Simulation summary

Calculations on Si3H in P-3m1 (+2% biaxial strain parallel to (0001)) with rev-vdW-DF2 yield an a of 3.930 angstrom, a lattice constant c of 11.12 angstrom, a mass per unit volume of 1.903 g cm⁻³, an average nearest-neighbor distance of 1.943 angstrom, a shortest Si nearest-neighbour distance of 1.505 angstrom and a longest Si bond length in the first coordination shell of 2.398 angstrom. With r2SCAN+D3(BJ), we obtain for RuO4 in C2/c (+1.5% biaxial strain in the (100) plane, other dimensions held) an average nearest-neighbor distance of 1.689 angstrom, a shortest Ru nearest-neighbour distance of 1.688 angstrom and a longest Ru bond length in the first coordination shell of 1.689 angstrom. With PBEsol, we obtain for an isolated sheet of TiSSe (in the SnSSe lattice) an average nearest-neighbor distance of 2.424 angstrom, a thickness between the outermost atoms of 2.834 angstrom and an average distance from the Ti site to its 6 nearest neighbors of 2.537 angstrom. With PBEsol, we obtain for cubic Li2S a mean atomic volume of 15.1 Å³/atom. When it is measured, the volume is 15.62 Å³/atom (diffraction).